{"formula": "tungstic oxide (WO3)", "sg": "Pm-3m, cubic", "case": "+1.5% shear, axes [110] and [001]", "xc": "DFT-LDA", "calculated energy gap [eV]": 0.55, "measured": "unstrained WO3 (γ, monoclinic I): band gap 2.6 eV (298 K)"}
{"formula": "Sc3Zr2Co2", "sg": "C2/m, monoclinic", "case": "at 8 GPa", "xc": "DFT (PBEsol)", "near-Fermi-level density of states (DOS, window half-width ≈ 0.2 eV) [states/eV per atom]": 1.052}
{"formula": "W2GePt3", "sg": "Cm, monoclinic", "xc": "r2SCAN meta-GGA", "D_calc [g/cm^3]": 18.64, "mean nearest-neighbor separation [angstrom]": 2.663, "a-axis length [angstrom]": 9.457, "cell length b [angstrom]": 2.795, "cell parameter along the c axis [angstrom]": 7.496, "β angle of the conventional unit cell [degrees]": 112.8}
{"formula": "CsNpCuS3", "sg": "Cmcm, orthorhombic", "xc": "DFT (PBEsol)", "calculated energy gap [eV]": 0.00}
{"formula": "Cd2Zn3STe4", "sg": "R3m, rhombohedral", "xc": "HSE06 hybrid DFT", "calculated energy gap [eV]": 1.06}
{"formula": "Ti4Co2AgIn4", "sg": "P2/m, monoclinic", "xc": "v2-sregTM", "remark": "doubtful: the average over energy may be far from the value at the Fermi level itself, and can even change the other way", "near-Fermi-level density of states (DOS, window half-width ≈ 0.4 eV) [states/eV per atom]": 0.709}
{"formula": "krypton (Kr)", "sg": "Fm-3m, cubic", "xc": "HSE06+D3", "cell volume per atom [Å³/atom]": 55.9}
{"formula": "Al6Si5", "sg": "R-3c, rhombohedral", "case": "at 15 GPa", "xc": "r2SCAN meta-GGA", "electron effective mass m* [m₀]": 0.22}
{"formula": "cadmium orthogermanate (Cd2GeO4)", "sg": "I4/mmm, tetragonal", "case": "lattice fixed to that of Pb2GeO4", "xc": "vdW-DF-C09", "near-Fermi-level density of states (DOS, window half-width ≈ 0.2 eV) [states/eV per atom]": 0.154}
{"formula": "Cr2NiAg", "sg": "P4/mmm, tetragonal", "case": "lattice fixed to that of Cr2NiCu", "xc": "r2SCAN meta-GGA", "net spin moment [μB/atom]": 0.00}
{"formula": "ScPt5Sb", "sg": "P4/mmm, tetragonal", "xc": "HISS+SOC", "near-Fermi-level density of states (DOS, window half-width ≈ 0.2 eV) [states/eV per atom]": 0.092}
{"formula": "L10 FeNi", "case": "+2.4% axial strain along [001] at fixed cross-section", "xc": "DFT (PBEsol)", "mean nearest-neighbor separation [angstrom]": 2.473, "minimum distance from Ni to its nearest neighbors [angstrom]": 2.473, "longest Ni bond length in the first coordination shell [angstrom]": 2.513}
{"formula": "Sc5RhZn4", "sg": "P4/mmm, tetragonal", "xc": "DFT-LDA", "remark": "doubtful: it includes the strain energy of another functional's geometry", "ΔH_f [eV atom⁻¹]": -0.50}
{"formula": "In2ZrI6", "sg": "P-31m, trigonal", "case": "at 3 GPa", "xc": "r²SCAN+rVV10", "cell volume per atom [Å³/atom]": 35.8}
{"formula": "Ta7Mo", "sg": "I4/mmm, tetragonal", "case": "+1% (001) biaxial strain", "xc": "DFT-LDA", "near-Fermi-level density of states (DOS, window half-width ≈ 0.2 eV) [states/eV per atom]": 1.220}
{"formula": "Mg2Mo4NiRh5", "sg": "I4/mmm, tetragonal", "case": "-2% (001) biaxial strain", "xc": "r2SCAN meta-GGA", "remark": "doubtful", "strain energy per atom [meV atom⁻¹]": 13.76}
{"formula": "Ti10ON", "sg": "P-1, triclinic", "case": "+2% [001] uniaxial strain", "xc": "r2SCAN meta-GGA", "near-Fermi-level density of states (DOS, window half-width ≈ 0.4 eV) [states/eV per atom]": 0.788, "strain energy per atom [meV atom⁻¹]": 3.670, "longitudinal stress in uniaxial tension (+) or compression (−) [GPa]": 3.774}
{"formula": "Ca3FeNb2O9", "sg": "P-3m1, trigonal", "case": "at 6 GPa", "xc": "MS-B86bl", "remark": "doubtful: the run may have ended in a false, metastable or unconverged electronic or spin state", "net spin moment [μB/atom]": 0.15}
{"formula": "B20 MnSi", "sg": "P213", "case": "at 10 GPa", "xc": "PBEsol+DMFT", "calculated energy gap [eV]": 0.00, "measured": "MnSi (P213) at ambient pressure: band gap 0 eV (a metal, no gap)"}
{"formula": "Rh5Al3", "sg": "Cmmm, orthorhombic", "case": "+1% (010) biaxial strain", "xc": "CHGNet 0.3.0 (machine-learned potential)", "cell volume per atom [Å³/atom]": 14.0}
{"formula": "delta-GaSe", "sg": "P63mc", "case": "+1.2% uniaxial strain along [1-100]", "xc": "rev-vdW-DF2", "strain energy per atom [meV atom⁻¹]": 0.837, "longitudinal stress in uniaxial tension (+) or compression (−) [GPa]": 0.975}
{"formula": "Fe2InSe2", "sg": "I4/mmm", "xc": "DFT (PBEsol)", "cell volume per atom [Å³/atom]": 18.9}
{"formula": "Sr2RuMnO6", "sg": "P4/mbm, tetragonal", "xc": "DFT (PBEsol)", "remark": "doubtful", "energy difference ΔE with respect to the I4/m ordered configuration [meV atom⁻¹]": -22.29}
{"formula": "BaSi2", "sg": "P4332", "xc": "r2SCAN meta-GGA", "remark": "without LO-TO splitting", "ω_max(Γ) [cm⁻¹]": 351, "measured": "BaSi2 (orthorhombic, Pnma): highest zone-centre phonon 486 cm⁻¹ (film, Raman microscopy)"}